crystal; symmetry; case; method; remark; result; lab value
Heusler Co2FeSi(110) surface; -; 7.8 Å slab; DFT (PBEsol); -; net magnetization 1.24 μB per atom; -
Sn2Se3S; -; two-dimensional (2D) nanosheet; hybrid DFT (HSE06); -; EA 5.03 eV; -
W3MoSe4Te4; Pm; neutral tellurium monovacancy (VTe) (site 2 of 4), 24 atoms/cell; DFT (r2SCAN); -; theoretical E_gap (HOMO-LUMO) 0.000 eV; -
B2NP; P3m1; -; DFT (PBE); -; theoretical smallest valence-to-conduction band gap at the same k-point 0.934 eV; -
H4FeMnO4; P2/m; two-dimensional (2D) nanosheet, 1-layer; rVV10; not the ground state; highest spin moment of any atom 4.168 μB; -
Tl2TiF6; P-3m1; -; SCAN; -; volume 15.9 A^3/atom; -
Ge5Si; P3m1; Ga substituting for Ge (site 7 of 10), 10% Ga; GFN1-xTB (tight binding); -; theoretical E_gap (HOMO-LUMO) 0.000 eV; -
NaY2ScS4; C2/m; (010) surface, 9.7 Å film; DFT (PBE); -; E_vac − E_F 2.59 eV; -
indium(II) sulfide (InS); R3m; two-dimensional (2D) nanosheet, 2L; HSE06@PBE; -; theoretical band-gap energy 2.09 eV; bulk InS (orthorhombic, Pnnm): band gap = 1.9 eV
ZnS; -; (110) film, about 10 Å thick, with Se for the outermost S; DFT (PBEsol); -; EA 3.58 eV; -
CuTe2Cl; P21/c; two-dimensional (2D) nanosheet, 3L; PBE+D3(BJ); -; EA 4.46 eV; -
Fe4Ni; I4/mmm; -; EAM (force field); -; softest optical mode frequency at q = 0 (negative if unstable) 187.3 cm-1; -
InGaO3; P1; mercury replacing gallium (HgGa) (4-fold site), substitution level 1/6; DFT (PBEsol); -; "net spin magnetic moment per cell 0.988 μB; highest spin moment of any atom 0.088 μB"; -
Sr2TiSnO6; P4/mmm; -; MACE-MPA-0 (machine-learned potential); -; volume 13.0 A^3/atom; -
dicobalt boride (Co2B); I4/mcm; -; DFT (PBE); -; "electronic density of states near the Fermi level (within about 0.2 eV) 1.009 states/eV per atom; spin polarization near the Fermi level -48.89 %; highest spin moment of any atom 1.099 μB"; ordered moment = 0.81 μB (single crystal, for Co, magnetometry)
NbMo2S3Se3; P3m1; neutral sulfur-on-molybdenum antisite (SMo) (site 1 of 2), supercell size: 36 atoms, reference: pure elements; PET-OMAD-S (machine-learned potential); doubtful: it includes the strain energy of another functional's geometry; ΔE_f 5.22 eV; -